Formula & Space group & Case & Theory & Remark & Result & experimental value \\
\hline
Sn2GeTeSe3 & P1 & P1 order with 46% unlike pairs & rVV10 & doubtful: it includes the strain energy of another functional's geometry & formation energy -0.25 eV/atom & - \\
MnAlSi & P4/nmm, #129 & - & DFT-r2SCAN & doubtful: it includes the strain energy of another functional's geometry & formation energy -0.27 eV/atom & - \\
Tl$_2$PbF$_2$I$_4$ & I4/mmm, #139 & - & DFT-HSE06 & - & mean electron effective mass 0.37 m_e & - \\
TiTaV$_2$C$_4$ & C2/m, #12 & - & OFR2 & - & density of states within about 0.2 eV of the Fermi level 0.457 states/eV per atom & - \\
Zr$_3$Bi$_2$Sb & Cmcm, #63 & -1.5% strain applied along the [010] axis & PET-MAD-S 1.6 (machine-learned potential) & - & volume 24.6 Å³/atom & - \\
In3Se4 & R-3m & at 1 GPa & rVV10 & - & density of states within about 0.2 eV of the Fermi level 0.186 states/eV per atom & - \\
CrMnAl & I4mm & - & RPA@r2SCAN & - & formation energy -0.22 eV/atom & - \\
HfNi$_4$Hg & F$\bar{4}$3m, #216 & - & HISS+SOC & - & volume 13.0 Å³/atom & - \\
SrMnCl$_4$ & P2/m, #10 & up-up-down spin configuration & DFT (LDA) & - & largest spin moment on one atom 4.442 μB; energy relative to the parallel start -0.723 meV per Mn atom & - \\
NpCo2 & Fd-3m & - & DFT-PBEsol & - & density 15.09 g/cm³; mean distance to the nearest neighbour 2.537 Å; lattice constant a 6.786 Å; mean distance from the Co site to its 6 nearest neighbours 2.399 Å & a = 7.043 Å (powder diffraction) \\
TiWNi$_2$Si$_2$ & P2$_1$/m, #11 & at 2.5 GPa & DFT-r2SCAN & - & longest distance from W to its first shell of neighbours 3.219 Å; change in volume -1.096 % & - \\
CaAuAl & Pnma, #62 & - & DFT-r2SCAN & - & formation energy -0.76 eV/atom & - \\
MgZn2O3 & P-3m1 & -0.8% biaxial strain in the (0001) plane & rigid-ion Morse (force field) & - & energy relative to the unstrained cell 1.428 meV/atom; mean in-plane stress, positive in tension -3.144 GPa & - \\
Co2Ni2Cu3 & Imm2 & -1% uniaxial strain along [001] & MACE-MPA-0 (machine-learned potential) & - & energy relative to the unstrained cell 0.813 meV/atom; uniaxial stress, positive in tension -2.338 GPa & - \\
K$_2$CaI$_4$ & I4/mmm, #139 & - & DFT-HSE06 & - & calculated band gap 4.36 eV & - \\
Mg$_7$Tl & P$\bar{6}$m2, #187 & - & OFR2 & - & formation energy -0.01 eV/atom & - \\
Zr3IrCo2 & P-3m1 & - & PBEsol+DMFT & not the ground state & largest lasting moment of a d shell in the paramagnet 0.765 μB; largest instantaneous moment of a d shell 1.551 μB; mass enhancement of the quasiparticles 1.808 & - \\
C$_8$H$_6$Te$_2$ & P2$_1$/c, #14 & - & r2SCAN+rVV10 & doubtful & hole mass (harmonic mean over directions) 1.343 m_e & - \\
TiAg$_6$Al$_5$ & Cmmm, #65 & (001)-plane biaxial strain: +1.5% & SevenNet-0 (machine-learned potential) & - & energy relative to the unstrained cell 1.594 meV/atom; mean in-plane stress, positive in tension 0.961 GPa & - \\
C2F3N & P21/c & at 1.5 GPa & HISS+SOC & doubtful & hole mass (harmonic mean over directions) 5.964 m_e & - \\
cubic double perovskite barium magnesium tungstate & - & - & WC & doubtful: it includes the strain energy of another functional's geometry & formation energy -2.83 eV/atom & - \\
Ti$_3$Mo & Cmcm, #63 & - & EAM (force field) & - & elastic Debye temperature 391.6 K & Ti0.75Mo0.25 (alloy, bcc (β), Im-3m): Debye temperature 320 K (calorimetric, low-temperature specific heat) \\
SbSeO & I4/mmm, #139 & - & SevenNet-l3i5 (machine-learned potential) & - & volume 19.6 Å³/atom & - \\
RhNi$_3$Cu$_3$Al & R3m, #160 & - & DFT-r2SCAN & - & density 8.860 g/cm³; mean distance to the nearest neighbour 2.434 Å; lattice constant a 4.041 Å; lattice constant c 19.74 Å; mean distance from the Rh site to its 14 nearest neighbours 2.640 Å & - \\
Ag$_2$HfS$_2$Se & C2/m, #12 & -1% strain applied along the [010] axis & DFT-HSE06 & - & volume 23.1 Å³/atom & - \\
Hf3AuN & Pm-3m & under biaxial strain of -2% in the (110) plane & PET-OMat-S (machine-learned potential) & - & energy relative to the unstrained cell 12.48 meV/atom; mean in-plane stress, positive in tension -6.059 GPa & - \\
Y$_2$IrPd$_3$ & R$\bar{3}$m, #166 & - & r2SCAN+SOC & - & density of states within about 0.2 eV of the Fermi level 0.753 states/eV per atom & - \\
diniobium pentoxide & Pnma, #62 & - & DFT-PBEsol & - & median energy of the optical transitions 6.871 eV & - \\
RuCo$_2$Si$_4$ & R$\bar{3}$m, #166 & - & SG4 & - & density of states within about 0.2 eV of the Fermi level 0.495 states/eV per atom & - \\
Cs$_2$CuVO$_4$ & Cmc2$_1$, #36 & - & PBE+U & - & formation energy -2.00 eV/atom & - \\
dinickel orthosilicate spinel & - & +3% (001) biaxial strain, out-of-plane dimension fixed & DFT-r2SCAN & - & net magnetic moment 0.57 μB/atom & - \\
TaVAl$_6$ & P4/mmm, #123 & - & BEEF-vdW & - & density of states within about 0.4 eV of the Fermi level 0.232 states/eV per atom & - \\